orthorhombic perovskite lanthanum chromite, point defect N_O (site 2 of 2), 8.33% N-doped by LDA (remark: not the ground state) → cell length a 5.395 Å, unit-cell edge length c 5.411 Å
TiNbSi2 (Cmmm) by PBEsol → formation energy -0.50 eV atom⁻¹
LaRu3B2 (P6/mmm), point defect Y_La, 25% Y-doped by r2SCAN → density of states N(E) averaged over approximately EF ± 0.4 eV 0.665 states/eV per atom
AgBiPCl (R3m), sheet, 2 layers by r²SCAN+D3(BJ) → cleaving energy 1.30 J/m2
InGaAl3As5 (100) surface (Imm2), 8.1 Å thick film by PET-OMAD-S (machine-learned potential) → surface energy 0.68 J/m2
ScTaO4 (scandium tantalate) (C2/c), (010) face, 5.4 Å thick film by r2SCAN → valence band maximum below the vacuum level 6.66 eV
SnO2 (tin dioxide) (P42/nmc), (100) face, 14.4 Å thick film by r2SCAN (remark: doubtful: it includes the strain energy of another functional's geometry) → surface energy 1.18 J/m2
InGaS2 (R3m), freestanding sheet, 2L by PBE+D3(BJ) → ⟨dNN⟩ 2.447 Å, thickness excluding van der Waals radii 12.86 Å, average layer-to-layer distance 7.918 Å
Mo4SSe3Te4 (P3m1), point defect Sb_Te (site 3 of 4), 1 in every 12 substituted by PBE+D3(BJ) → cell length a 3.362 Å, unit-cell edge length c 26.17 Å, ⟨d⟩ from the doped site to its 3 NNs 2.772 Å, volume change per atom -0.808 %
CsKF2 (P4/mmm), (110) surface, 5.7 Å film by r²SCAN+D3(BJ) → CBM depth below vacuum 0.35 eV
pyrite-type HAlO2 by MACE-MPA-0 (machine-learned potential) → formation energy -2.29 eV atom⁻¹ [lab value: Al2O3(H2O) (boehmite, Cmcm): formation enthalpy -1974.8 kJ/mol (298 K)]
HfTiO4 (hafnium titanate) (I-4m2), (100) face, 5.9 Å thick film by PBE → valence band maximum below the vacuum level 6.63 eV
Ge2N2O (Cmc21), neutral Li interstitial, 30-atom cell, from the pure elements by SCAN (remark: doubtful: it includes the strain energy of another functional's geometry) → formation enthalpy -0.59 eV
Mn6Ni16P7 (Fm-3m), S substituting for P (site 1 of 2), 1 in 7 by PBEsol → cell length a 10.84 Å, ⟨d⟩ from the doped site to its 8 NNs 2.184 Å, volume change per atom -0.095 %
Al2BAs3 (P3m1), point defect Si_As (next to 1 B), 1 in every 12 substituted by LDA (remark: doubtful: it includes the strain energy of another functional's geometry) → substitutional energy 1.45 eV
InGa2Al3N6 (P1) by r2SCAN → cell length a 3.191 Å, cell length b 5.193 Å, unit-cell edge length c 8.498 Å
orthorhombic lithium magnesium nitride (001) surface, 10.0 Å thick film by HSE06@PBE → calculated lowest direct bandgap 1.463 eV [lab value: bulk LiMgN (alloy, Fm-3m): band gap 3.2 eV (photoacoustic spectroscopy)]
LaY3Se4 (Pm-3m) by LDA → formation energy -1.91 eV atom⁻¹
CdHg3Te4 (P-43m), point defect Ga_Cd, 1 in every 4 substituted by r2SCAN → cell length a 6.567 Å, ⟨d⟩ from the doped site to its 4 NNs 2.674 Å, volume change per atom -0.397 %
CdHgZn3S5 (R3m) by PBEsol → cell length a 3.909 Å, unit-cell edge length c 48.60 Å, density 5.187 g/cm3, ⟨dNN⟩ 2.358 Å, shortest interatomic contact 2.304 Å
GeSi5N8 (I-4), neutral point defect V_Si (site 2 of 2), 28 atoms per supercell by PBEsol → net spin magnetisation per cell 4 μB, maximum spin magnetic moment on a single atom 0.404 μB
Ti4Si3Ge (Fmmm), point defect Al_Si (next to 4 Si and 8 Ti), 8.33% Al-doped by SCAN → density of states N(E) averaged over approximately EF ± 0.4 eV 0.549 states/eV per atom
Ti2TaMo3 (010) surface (Cmmm), 9.2 Å thick film by WC → WF 4.30 eV
Ge4H, freestanding sheet by PBE → cell length a 4.075 Å, thickness excluding van der Waals radii 13.81 Å